First-principles data

GFN1-xTB (tight binding) predicts that InGaP2 (P3m1, no. 156) has a mean atomic volume of 24.1 Å³/atom.
optB88-vdW predicts that Sn3GeO4 (Cm) (at 3 GPa) has a mean atomic volume of 16.9 Å³/atom.
LDA predicts that Ga2AlSbAs2 (Cm, no. 8) (ε_biax = -1% in the (001) plane) has a mean atomic volume of 23.7 Å³/atom.
PET-MAD-S 1.6 (machine-learned potential) predicts that Zr3Hf2S10 (I4/mmm, no. 139) (at a pressure of 1.5 GPa) has a mean atomic volume of 19.8 Å³/atom.
PBE+U predicts that Si3GeO8 (P4/mmm) has a mean atomic volume of 8.3 Å³/atom.
r2SCAN gives Sc3AlN4 (Pmmm, no. 47) (ε_biax = +0.75% in the (100) plane) a mean atomic volume of 10.9 Å³/atom.
PBE gives Ag3Cu3Sn2 (Amm2, no. 38) (+0.5% axial strain in the [010] direction) a mean atomic volume of 17.2 Å³/atom.
optB88-vdW predicts that CsCl-type TiRh has a mean atomic volume of 14.9 Å³/atom. In experiments on TiRh (P4/mmm), the volume is 14.60 Å³/atom (diffraction).
r2SCAN gives Cs2AuInI6 (P4/mmm, no. 123) a mean atomic volume of 42.0 Å³/atom.
LDA gives InGaSSe (P3m1, no. 156) (ε_biax = +1.2% in the (0001) plane) a mean atomic volume of 24.3 Å³/atom.
rigid-ion Morse (force field) gives SnO2 (Fddd) a mean atomic volume of 24.1 Å³/atom. Experimentally, SnO2 (P42/mnm) has a volume of 11.91 Å³/atom (diffraction).
r²SCAN+rVV10 gives GaBP2 (P-6m2) a mean atomic volume of 20.5 Å³/atom.
PET-OMat-S (machine-learned potential) gives TaTi3Si4 (Pmmm, no. 47) a mean atomic volume of 15.0 Å³/atom.
PET-OMat-S (machine-learned potential) gives Ge3Si (R3m, no. 160) (ε_biax = -2.25% in the (0001) plane) a mean atomic volume of 22.0 Å³/atom.
PBEsol gives Zn2Ge2C3 (R3m, no. 160) a mean atomic volume of 12.1 Å³/atom.
MACE-MPA-0+D3(BJ) (machine-learned potential) predicts that Li2Mg2CO (R3m, no. 160) (at a pressure of 1.5 GPa) has a mean atomic volume of 10.8 Å³/atom.